Computed values

| Formula | Symmetry | Case | Functional | Remark | Result | experiment |
|---|---|---|---|---|---|---|
| BaRh3Ge2 | P6/mmm | - | HISS | doubtful: differences from other cells or methods may come from unequal k-meshes, smearings or other settings | density of states within about 0.2 eV of the Fermi level 0.250 states/eV per atom | - |
| Li2In | I4/mmm | on the lattice of Mg2In | optB88-vdW | - | density of states within about 0.2 eV of the Fermi level 0.365 states/eV per atom | - |
| Ga₃Al₂N₄P | R3m, #160 | +0.5% equibiaxial strain in (101̄0) | optB88-vdW | - | density of states within about 0.2 eV of the Fermi level 0.065 states/eV per atom | - |
| Mn3Si | Pm-3n | - | TM | - | density of states within about 0.2 eV of the Fermi level 1.320 states/eV per atom; spin polarisation near the Fermi level 42.92 %; largest spin moment on one atom 0.735 μB | Mn3Si (Fm-3m): ordered moment = 1.72 μB (single crystal, for Mn, single-crystal neutron diffraction) |
| PtAl4 | R-3m | - | r2SCAN+SOC | - | density of states within about 0.2 eV of the Fermi level 0.366 states/eV per atom | - |
| WTlOBr₄ | C2/m, #12 | +0.8% equibiaxial strain in (100) | rVV10 | - | density of states within about 0.2 eV of the Fermi level 0.911 states/eV per atom; energy relative to the unstrained cell 1.452 meV/atom; mean in-plane stress, positive in tension 1.061 GPa | - |
| CaRu₂Al₃ | P4/mmm, #123 | - | r2SCAN+rVV10 | - | density of states within about 0.2 eV of the Fermi level 0.485 states/eV per atom | - |
| BaSr₂GaO | P4/mmm, #123 | - | revTPSS | - | density of states within about 0.2 eV of the Fermi level 0.808 states/eV per atom | - |
| Cu₂GeS₄ | I4̄2m, #121 | - | DFT (PBEsol) | - | density of states within about 0.2 eV of the Fermi level 0.771 states/eV per atom | - |
| LaCoIrGe₂ | I4̄m2, #119 | - | HISS | - | density of states within about 0.2 eV of the Fermi level 0.229 states/eV per atom | - |
| VN₂S₆ | R3, #146 | +2.25% equibiaxial strain in (0001) | HISS | - | density of states within about 0.2 eV of the Fermi level 0.309 states/eV per atom | - |
| Na4PdPtH4 | Cmmm | - | optB88-vdW | - | density of states within about 0.2 eV of the Fermi level 0.061 states/eV per atom | - |
| CdSn3O4 | Amm2 | - | r2SCAN+D3(BJ) | - | density of states within about 0.2 eV of the Fermi level 0.030 states/eV per atom | - |
| ZrGaSi₂ | I4/mmm, #139 | - | HSE06 hybrid DFT | - | density of states within about 0.2 eV of the Fermi level 0.469 states/eV per atom; mean Fermi velocity 5.636 10⁵ m/s | - |
| ScAuPtZn | F4̄3m, #216 | - | DFT-LDA | - | density of states within about 0.2 eV of the Fermi level 0.427 states/eV per atom; mean Fermi velocity 7.893 10⁵ m/s | - |
| MgAgSe₂O₆ | C2/m, #12 | uniaxial [100] strain of +1.2% | optB86b-vdW | - | density of states within about 0.2 eV of the Fermi level 0.245 states/eV per atom | - |
| Zr₃SeTe₅ | P3m1, #156 | -0.8% equibiaxial strain in (0001) | DFT-LDA | - | density of states within about 0.2 eV of the Fermi level 0.302 states/eV per atom | - |
| Ag₄Al | Immm, #71 | - | HSE06 hybrid DFT | - | density of states within about 0.2 eV of the Fermi level 0.216 states/eV per atom | - |
| LiNi₇ | Fm3̄m, #225 | - | AM05 | - | density of states within about 0.2 eV of the Fermi level 1.143 states/eV per atom; spin polarisation near the Fermi level -63.38 %; largest spin moment on one atom 0.550 μB | - |
| MgYCu₄ | F4̄3m, #216 | - | r2SCAN meta-GGA | - | density of states within about 0.2 eV of the Fermi level 0.416 states/eV per atom; Drude plasma energy (mean over directions) 4.669 eV; resistivity times mean free path, ρλ (mean over directions) 13.28 10⁻¹⁶ Ω m² | - |
| Mn₂FeSn | F4̄3m, #216 | - | DFT (PBEsol) | doubtful | density of states within about 0.2 eV of the Fermi level 0.468 states/eV per atom; mean Fermi velocity 1.612 10⁵ m/s; spin polarisation near the Fermi level 85.99 %; shear modulus (Hill average) 82.90 GPa; Young's modulus (Hill average) 211.1 GPa; elastic constant C11 213.2 GPa | - |
| As₃BN₄ | P4̄3m, #215 | keeping the In₃BN₄ lattice | DFT (PBEsol) | - | density of states within about 0.2 eV of the Fermi level 0.573 states/eV per atom | - |
| WSe4 | P4/mcc | - | SCAN | doubtful | density of states within about 0.2 eV of the Fermi level 0.462 states/eV per atom | - |
| NbWVC₃ | Amm2, #38 | - | HSE06 hybrid DFT | - | density of states within about 0.2 eV of the Fermi level 0.419 states/eV per atom | - |
| TiWCrC₃ | P3m1, #156 | - | r2SCAN meta-GGA | - | density of states within about 0.2 eV of the Fermi level 0.275 states/eV per atom; spin polarisation near the Fermi level 15.72 %; largest spin moment on one atom 2.201 μB | - |
| Hf₃NbN₄ | Pmm2, #25 | - | DFT (PBEsol) | - | density of states within about 0.2 eV of the Fermi level 0.589 states/eV per atom; shear modulus (Hill average) 164.3 GPa; Young's modulus (Hill average) 410.1 GPa; Poisson's ratio (Hill average) 0.248; longitudinal speed of sound in a polycrystal 6.282 km/s; transverse speed of sound in a polycrystal 3.636 km/s | - |
| TiRhPtIn | I-4m2 | on the lattice of ScRhPtIn | vdW-DF3-opt2 | - | density of states within about 0.2 eV of the Fermi level 0.908 states/eV per atom; mean Fermi velocity 1.887 10⁵ m/s | - |
| Ta2HfMoP4 | P3m1 | - | DFT-LDA | - | density of states within about 0.2 eV of the Fermi level 0.272 states/eV per atom | - |
| MoAs2 | C2/m | started as C2 | LAK | - | density of states within about 0.2 eV of the Fermi level 0.296 states/eV per atom | - |
| B11 TiCu | - | -1.2% equibiaxial strain in (100) | r2SCAN+D3(BJ)-ATM | - | density of states within about 0.2 eV of the Fermi level 0.564 states/eV per atom; mean Fermi velocity 3.996 10⁵ m/s; energy relative to the unstrained cell 2.448 meV/atom; mean in-plane stress, positive in tension -2.434 GPa | - |
| TaMo₂Pt | Ama2, #40 | - | DFT (PBEsol) | - | density of states within about 0.2 eV of the Fermi level 1.076 states/eV per atom; shear modulus (Hill average) 103.6 GPa; Young's modulus (Hill average) 275.4 GPa; Poisson's ratio (Hill average) 0.330; longitudinal speed of sound in a polycrystal 5.226 km/s; transverse speed of sound in a polycrystal 2.635 km/s | - |
| W₂RuAl | I4/mmm, #139 | - | HSE06 hybrid DFT | - | density of states within about 0.2 eV of the Fermi level 0.577 states/eV per atom; mean Fermi velocity 5.254 10⁵ m/s | - |